DFT results

Formula	Symmetry	Theory	Result	experiment
C4H14Cl2NO8Sm	P21, No. 4	r2SCAN+rVV10	electron mass (along b) 1.9 m_e; electron mass (at 11° from [101]) 1.9 m_e; electron mass (at 13° from [10−1]) 5.0 m_e	-
Fr2GeP2	Ibam	HSE06 hybrid DFT	calculated band gap 1.75 eV	-
Fe2NbGa	P4/mmm	r2SCAN meta-GGA	mean Bader basin volume (Fe) 13.0 Å³; mean Bader basin volume (Nb) 14.1 Å³; mean Bader basin volume (Ga) 14.4 Å³	-
Ca2PBr	R-3m	r2SCAN+rVV10	electron mass (in the ab plane) 0.46 m_e; electron mass (along c) 0.51 m_e	-
SrGeN	P4/nmm, No. 129	r2SCAN meta-GGA	nearest neighbours (Ge–N) 1.82 Å; nearest neighbours (Sr–N) 2.57 Å	-
AgCuZnF6	C2/c, No. 15	r2SCAN+U	net moment 0.00 μB/atom	-
CaIn2Ge	P4/mmm, No. 123	r2SCAN meta-GGA	field gradient Vzz (Ca) 1.19 ×10²¹ V/m²; field gradient's asymmetry (Ca) 0.00; quadrupole coupling size (Ca) 1.17 MHz; highest NQR line (Ca) 0.252 MHz; field gradient Vzz (In) -5.03 ×10²¹ V/m²; field gradient's asymmetry (In) 0.52	-
Ac3CuMn2O9	P-3m1, No. 164	r2SCAN+U	states at the Fermi level per eV per atom of its element (Cu 3d) 0.36; states at the Fermi level per eV per atom of its element (Mn 3d) 0.099; states at the Fermi level per eV per atom of its element (Ac 6d) 0.001; states at the Fermi level per eV per atom of its element (Ac 5f) 0.00; states at the Fermi level per eV per atom of its element (O 2p) 0.028	-
Pd5Cu6Zn	Immm, No. 71	r2SCAN meta-GGA	permittivity at 633 nm (ε1) -9.8; permittivity at 633 nm (ε2) 19	-
ι-Ce7O12	-	r2SCAN+U	interband ε2 (3 eV) 0.23; interband ε2 (5 eV) 3.8	-
Li4Ta3NbO12	R3, No. 146	GW (G0W0 from r2SCAN)	calculated band gap 5.62 eV	LiNb0.25Ta0.75O3 (alloy, R3c): band gap 4.18 eV (diffuse reflectance)
Ni5Cu3	R-3m	r2SCAN meta-GGA	energy of formation 0.05 eV/atom	-
C14H11N5	P-1	HSE06 hybrid DFT	calculated least direct gap 3.75 eV; calculated band gap with spin-orbit coupling 3.69 eV	-
Na5ReN4	Pmmn, No. 59	r2SCAN meta-GGA	electron mass (along b) 1.1 m_e; electron mass (along a) 1.1 m_e; electron mass (along c) 2.2 m_e	-
SrMnSn	P4/nmm, No. 129	r2SCAN meta-GGA	net moment 0.00 μB/atom	-
BaAu4In2	I4/mmm, No. 139	r2SCAN meta-GGA	calculated band gap 0.00 eV	-